## LuNbO4 [P2/c]
r2SCAN results
atomic volume: 11.8 Å³ per atom

## Ti<sub>3</sub>VC<sub>3</sub>N [Amm2]
r2SCAN+D3(BJ)-ATM+SOC results
atomic volume: 9.6 Å³ per atom

## Y4HfZrN6 [C2/m], -1.2% biaxial strain in the (001) plane
PBEsol results
lowest zone-centre optic mode frequency (negative when imaginary): 131.1 cm⁻¹

## W2Cr3Mo [Amm2]
r2SCAN results
DOS near E<sub>F</sub> (about ±0.4 eV): 0.627 states/eV per atom
max. Γ phonon freq. (computed cell): 337.4 cm⁻¹
excess enthalpy over a mechanical mixture of I4/mmm WCr<sub>2</sub> and I4/mmm WMo<sub>2</sub>: 37.09 meV per atom

## zinc tin oxide ZnSnO<sub>3</sub> [R32]
PBEsol results
lowest zone-centre optic mode frequency (negative when imaginary): 95.10 cm⁻¹

## Hf<sub>2</sub>Ta<sub>2</sub>CN<sub>3</sub> [P4mm]
optB88-vdW results
E<sub>form</sub>: -1.56 eV per atom

## cubic NaTaO3 [Pm-3m]
r2SCAN results
atomic volume: 12.3 Å³ per atom
lab value: volume = 12.15 Å³/atom (diffraction)

## ordered Zn<sub>0.5</sub>Cd<sub>0.5</sub>Te [Pmc2<sub>1</sub>]
r2SCAN+D4 results
average high-frequency dielectric constant: 7.496
direction-averaged n(0): 2.738

## Ag<sub>2</sub>MgGeS<sub>2</sub>Te<sub>2</sub> [Fmm2]
PET-OMat-S (machine-learned potential) results
E<sub>form</sub>: -0.37 eV per atom

## Mg-Zn-In-Sn compound MgZnInSn [P3m1]
HSE06 results
lowest zone-centre optic mode frequency (negative when imaginary): 69.71 cm⁻¹

## Mo-W compound Mo<sub>4</sub>W<sub>5</sub> [P-3m1]
HSE06 results
remark: without LO-TO splitting
ω<sub>max</sub>(Γ): 262 cm⁻¹

## CoPO<sub>4</sub> [C2/m]
rVV10 results
max. Γ phonon freq. (computed cell): 732.5 cm⁻¹

## tantalum palladium antimonide Ta<sub>2</sub>PdSb<sub>3</sub> [P-4m2]
HSE06 results
atomic volume: 20.1 Å³ per atom

## Ti-Pt-Pd compound TiPt<sub>6</sub>Pd [P4/mmm], at 15 GPa
HSE06 results
lowest zone-centre optic mode frequency (negative when imaginary): 94.59 cm⁻¹

## Zr-Pd-Mg compound ZrPd<sub>2</sub>Mg [Fm-3m]
HSE12 results
remark: doubtful
mean carrier speed at the Fermi energy: 7.167 10⁵ m/s

## ordered In<sub>0.5</sub>Ga<sub>0.25</sub>Al<sub>0.25</sub>Se [C2], +3% (001) biaxial strain
r2SCAN results
lowest zone-centre optic mode frequency (negative when imaginary): 21.51 cm⁻¹
average high-frequency dielectric constant: 8.219
direction-averaged n(0): 2.867

## scandium telluride ScTe<sub>2</sub> [P-1]
PBEsol results
DOS near E<sub>F</sub> (about ±0.4 eV): 0.267 states/eV per atom
max. Γ phonon freq. (computed cell): 242.8 cm⁻¹

## Ti4GaGe [P4/mmm]
rSCAN results
DOS near E<sub>F</sub> (about ±0.2 eV): 0.452 states/eV per atom

## SiGe [P21]
r2SCAN results
average high-frequency dielectric constant: 21.49
direction-averaged n(0): 4.636

## TiNBr [R-3m], -1% uniaxial strain along [11-20]
rVV10 results
atomic volume: 16.5 Å³ per atom
lab value: unstrained TiNBr (Pmmn): volume = 18.26 Å³/atom (diffraction)

## In<sub>2</sub>C<sub>3</sub>N<sub>6</sub> [C2/m], +3% [100] uniaxial strain, lateral dimensions fixed
PBEsol results
remark: without LO-TO splitting
ω<sub>max</sub>(Γ): 2079 cm⁻¹

## Mg2Cd4SeSTe4 [No. 8]
revTPSS results
direction-averaged hole mass m<sub>h</sub> (harmonic mean): 0.256 m0

## ordered Ge<sub>0.5</sub>Sn<sub>0.5</sub>S<sub>2</sub> [I-4]
PBEsol results
average electron effective mass: 0.33 m0

## ordered Zr<sub>1.5</sub>Ti<sub>0.5</sub>NbN<sub>3</sub> [C2/m]
optB86b-vdW results
E<sub>form</sub>: -1.67 eV per atom